Crystal	Space group	System	Functional	Remark	Volume [A^3/atom]	observed
SrAg2Sn3	P6/mmm	-	BLYP	-	29.6	-
BaSrWMoO8	I-4	-	vdW-DF-cx+U	-	15.5	-
AlB2-type ZrB2	P6/mmm	-0.8% uniaxial strain along [1-100]	HSE	-	10.1	unstrained ZrB2 (P6/mmm): volume 10.18 Å³/atom (diffraction)
zincblende tin carbide	-	-	PET-MAD-S 1.6 (machine-learned potential)	-	16.1	-
Mg2Sn2P3As	C2	-	r²SCAN	-	25.6	-
AuAgBr6	P312	-	r²SCAN	-	27.9	-
CoFePt2	I-4m2	-	GGA-PBEsol	not the ground state	13.1	-
MgCdSTe	Pmm2	-1.5% biaxial strain in the (001) plane	r²SCAN	-	28.6	-